Calculated properties

- orthorhombic Rh3Zr2Hf (space group Immm, No. 71): DFT-PBEsol bulk modulus 183 GPa
- monoclinic SrGe2Sb2 (space group C2/m, No. 12): DFT (r2SCAN) shear modulus (Hill average) 24.83 GPa, Young's modulus (Hill average) 61.86 GPa, Poisson's ratio (Hill average) 0.246, longitudinal speed of sound in a polycrystal 3.655 km/s, transverse speed of sound in a polycrystal 2.121 km/s, elastic Debye temperature 229.0 K
- monoclinic Y6SiTe3S2 (space group C2/m, No. 12), neutral v_S defect, vs. pure elements, 36 atoms/cell: hybrid DFT (HSE06) (remark: doubtful: it includes the strain energy of another functional's geometry) defect formation energy 4.9 eV
- tetragonal Ni2CeP2 (space group I4/mmm, No. 139), neutral v_P defect, vs. pure elements, 25 atoms/cell: DFT-PBEsol defect formation energy 2.8 eV
- rhombohedral Zn4Cd3S3Te4 (space group R3m, No. 160), Se_S defect (site 2 of 3), sublattice concentration 1/9: DFT-PBEsol (remark: doubtful: it relaxed to a cell whose proportions differ from the given one's by over 8%) substitution energy 0.1 eV
- monoclinic ordered Al0.625In0.375Se (space group Cm, No. 8): rev-vdW-DF2 (remark: doubtful) mean electron mass 0.51 m_e
- Pd2PtB2 (space group C2): r2SCAN+rVV10 (remark: doubtful: it includes the strain energy of another functional's geometry) energy of formation -0.2 eV/atom
- tetragonal Al9Sc2Mg (space group P4/mmm, No. 123), neutral Al_Sc defect, vs. pure elements, 48 atoms/cell: DFT (r2SCAN) defect formation energy 2.4 eV
- B1 HfN, Mn_Hf defect, dopant: Mn, 12.5%: DFT-PBEsol spin polarisation near the Fermi level -9.17 %
- tetragonal CoLaBC (100) surface (space group P4/nmm, No. 129), film thickness 9.3 Å: DFT-PBEsol mean distance to the nearest neighbour 1.890 Å, distance between the film's outermost nuclei 7.444 Å, shortest distance between two atoms 1.452 Å
- tetragonal ordered Mg0.2Cd0.8S (space group I-4m2, No. 119): hybrid DFT (HSE06) calculated smallest direct gap 2.430 eV
- orthorhombic SnPd2P (space group Pnma, No. 62), S_P defect, sublattice concentration 1/8: HISS density of states within about 0.4 eV of the Fermi level 0.225 states/eV per atom
- tetragonal CuMgBa4Ge4O14 (space group P-4, No. 81): DFT (r2SCAN) largest spin moment on one atom 0.686 μB, energy of mixing from Ba2CuGe2O7 and Ba2MgGe2O7 in the P-421m structure 0.967 meV/atom
- rhombohedral Ta2Be17 (space group R-3m, No. 166), neutral Be_Ta defect, Ta-rich case, periodic cell with 38 atoms: PET-MAD-S 1.6 (machine-learned potential) defect formation energy 3.3 eV
- TiMnSb (space group Pnma), (001) surface, 11.7 Å film: r2SCAN+rVV10 (remark: doubtful: the run may have ended in a false, metastable or unconverged electronic or spin state) work function 4.0 eV
- trigonal ZnVSrF6 (11-20) surface (space group P312, No. 149), film thickness 10.8 Å: DFT-PBEsol largest spin moment on one atom 2.349 μB
- Ba6O5F (space group C2/m): DFT-PBEsol density of states within about 0.4 eV of the Fermi level 0.178 states/eV per atom
- Au2Cu3 (space group P4/m), Pt substituting for Au, 1 in 12: HISS density of states within about 0.4 eV of the Fermi level 0.196 states/eV per atom
- tetragonal Rh2W (001) surface (space group I41/amd, No. 141), film thickness 11.5 Å: DFT-PBEsol density of states within about 0.2 eV of the Fermi level 0.880 states/eV per atom
- tetragonal Tl2BeGeTe4 (001) surface (space group I-42m, No. 121), film thickness 6.5 Å: HSEsol electron affinity 4.3 eV
- rhombohedral AuPd2Ba (10-10) surface (space group R-3m, No. 166), film thickness 8.0 Å: DFT (LDA) density of states within about 0.2 eV of the Fermi level 0.463 states/eV per atom
- orthorhombic ordered Mg0.5Cd0.5O (space group Pmmn, No. 59): HISS calculated band gap 3.5 eV
- tetragonal Au2Ti (101) surface (space group I4/mmm, No. 139), film thickness 9.5 Å: HISS calculated band gap 0.0 eV
- Ba3SrPt3 (space group R-3), neutral Sr interstitial, 28-atom cell: vdW-DF3-opt1 density of states within about 0.4 eV of the Fermi level 0.495 states/eV per atom
- Ca2ScPt4Si3 (space group C222), neutral Si-on-Pt antisite (site 2 of 3), 30-atom cell: hybrid DFT (HSE06) density of states within about 0.4 eV of the Fermi level 0.411 states/eV per atom
- tetragonal RuGdSi (space group P4/nmm, No. 129): MACE-MPA-0 (machine-learned potential) volume 20 Å³/atom; vs experimental value: volume = 19.11 Å³/atom (diffraction)
- Sn2GeS2Se4, Bi_Sn defect in a sheet, dopant: Bi, 7.14%: DFT-PBEsol net spin moment of the cell 1 μB, largest spin moment on one atom 0.112 μB
- monoclinic BiCuO3 (001) surface (space group P21/c, No. 14), film thickness 8.4 Å: DFT (r2SCAN) surface energy 0.4 J/m2
- trigonal AlLiRb2F6 (11-20) surface (space group P-3m1, No. 164), film thickness 11.7 Å: hybrid DFT (HSE06) calculated smallest direct gap 7.447 eV
- orthorhombic CuSiO3 (space group Pmma, No. 51), Bi_Si defect, sublattice concentration 1/6: rVV10 (remark: not the ground state; doubtful: two programs disagree under rVV10) net spin moment of the cell 5 μB
- ZnTiN2 (space group I-42d), neutral Zn vacancy, 40-atom cell: vdW-DF2 net spin moment of the cell 1.998 μB, largest spin moment on one atom 0.189 μB
- MgHfAs2 (space group R-3m): PET-OMat-S (machine-learned potential) volume 21 Å³/atom